Task: estimate the GGA-PBE result for rock-salt LaSb (Fm-3m).
Answer: volume 35.1 Å³ per atom
In experiments on it, the volume is 34.17 Å³/atom (diffraction).

Task: estimate the LDA result for rhombohedral C3Si2 (R3m) ((11-20)-plane biaxial strain: -3%, cell clamped out of plane).
Answer: energy relative to the unstrained cell 35.43 meV/atom and mean in-plane stress, positive in tension -21.38 GPa

Q: What does rev-vdW-DF2 give for tetragonal CuSn5O6 (P4mm) (-2.4% (001) biaxial strain)?
A: The strain normal to the (001) plane is 2.228 %.

Q: What does r²SCAN+D3(BJ) give for orthorhombic Mo3WS8 (Imm2) (remark: doubtful)?
A: The electron effective mass is 0.62 electron masses.